First-principles data

Task: estimate the DFT (LDA) result for rhombohedral CdCl2 (R-3m, no. 166).
Answer: volume 23.1 Å³/atom
In the lab, it shows a volume of 24.94 Å³/atom (diffraction).

Task: estimate the AM05 result for trigonal PbCd2SSe2 (P-3m1, no. 164) (+3.6% (0001) biaxial strain).
Answer: lowest optical phonon at the zone centre (negative if imaginary) -45.21 cm⁻¹

Task: estimate the rev-vdW-DF2 result for tetragonal Sn2MgO3 (P4/nmm, no. 129).
Answer: volume 17.6 Å³/atom

Q: What does MACE-MPA-0 (machine-learned potential) give for stannite Cu2CdSnSe4 (I-42m, no. 121)?
A: The volume is 25.4 Å³/atom.
In experiments on it, the volume is 24.26 Å³/atom (diffraction).

Q: What does PET-OMAD-S (machine-learned potential) give for rhombohedral Ti3V3GaGe (R3, no. 146)?
A: The elastic constant C44 is 57.47 GPa, the Poisson's ratio (Hill average) is 0.339, the longitudinal speed of sound in a polycrystal is 5.646 km/s, the transverse speed of sound in a polycrystal is 2.788 km/s and the elastic Debye temperature is 384.4 K.

Q: What does PET-OMat-S (machine-learned potential) give for CoWSi2 (P4/mmm)?
A: The formation energy is -0.12 eV/atom.

Task: estimate the DFT (LDA) result for monoclinic MgZnO2 (Cm, no. 8) (remark: without LO-TO splitting).
Answer: highest zone-center phonon frequency 576 cm-1

Q: What does DFT (PBE) give for a two-dimensional (2D) nanosheet of SnSc2Se4 (remark: doubtful)?
A: The ionization energy is 5.90 eV.

Task: estimate the RPBE result for Mn2SiMoO7 (Cm).
Answer: largest spin moment on one atom 4.233 μB

Task: estimate the DFT (PBE) result for TaWSi4 (Cmmm).
Answer: density of states within about 0.2 eV of the Fermi level 0.238 states/eV per atom

Task: estimate the PET-OMat-S (machine-learned potential) result for cubic RuCo (Pm-3m, no. 221) (remark: without LO-TO splitting).
Answer: highest zone-center phonon frequency 187 cm-1

Task: estimate the DFT (PBE) result for rhombohedral NaYF4 (R-3m, no. 166) (remark: doubtful).
Answer: lowest optical phonon at the zone centre (negative if imaginary) 95.20 cm⁻¹

Q: What does DFT (PBEsol) give for tetragonal BaSrIrO4 (I4mm, no. 107) (-1% (001) biaxial strain)?
A: The lattice constant a is 3.911 Å, the lattice constant c is 13.04 Å, the density is 8.012 g/cm³, the mean distance to the nearest neighbour is 2.160 Å, the shortest distance from Ba to its first shell of neighbours is 2.544 Å and the longest distance from Ba to its first shell of neighbours is 2.860 Å.

Task: estimate the DFT (PBEsol) result for orthorhombic FeRhPtAl (Pmmm, no. 47) ([010] axis strained by +3%, remaining dimensions unchanged).
Answer: calculated band gap 0.00 eV

Q: What does SevenNet-0 (machine-learned potential) give for orthorhombic ScGaZnO4 (Imma, no. 74)?
A: The bulk modulus is 150 GPa.

Task: estimate the DFT (PBE) result for cubic Mn6FeNi (Pm-3, no. 200) (remark: doubtful).
Answer: longitudinal speed of sound in a polycrystal 6.718 km/s, transverse speed of sound in a polycrystal 3.166 km/s and elastic Debye temperature 481.4 K

Q: What does HSE06@PBE give for orthorhombic Sr2ZnS3 (Pnma, no. 62) (-2.4% (001) biaxial strain)?
A: The calculated band gap is 3.55 eV.

Q: What does GFN1-xTB (tight binding) give for rhombohedral Si3C2 (R3m, no. 160) (-4.5% (0001) biaxial strain)?
A: The density of states within about 0.2 eV of the Fermi level is 0.162 states/eV per atom.

Q: What does PBE+D3 give for rhombohedral AlGa3O6 (R3, no. 146) (-2% (0001) biaxial strain)?
A: The volume is 9.4 Å³/atom.

Q: What does DFT (r2SCAN) give for rhombohedral ZnGeAs2 (R3m, no. 160)?
A: The density of states within about 0.2 eV of the Fermi level is 0.127 states/eV per atom and the energy relative to the I-42d structure is 71.53 meV/atom.

Q: What does rVV10 give for tetragonal Sr2AlFeO6 (P4/mmm, no. 123)?
A: The density of states within about 0.2 eV of the Fermi level is 0.260 states/eV per atom, the spin polarisation near the Fermi level is -25.94 % and the largest spin moment on one atom is 2.369 μB.

Task: estimate the DFT (PBE) result for β-Si3N4 (P63/m) (+1% biaxial strain in the (10-10) plane).
Answer: mean electron effective mass 0.50 m_e
In the lab, Si3N4 (amorphous) shows an electron mass of 0.5 m_e (film, approximate value).

Task: estimate the vdW-DF result for B8 BaO (-0.8% [1-100] uniaxial strain).
Answer: hole mass (harmonic mean over directions) 0.814 m_e, energy relative to the unstrained cell 0.319 meV/atom and uniaxial stress, positive in tension -0.594 GPa

Q: What does DFT (PBEsol) give for hexagonal W2AlC (P6_3/mmc, no. 194)?
A: The formation energy is -0.02 eV/atom.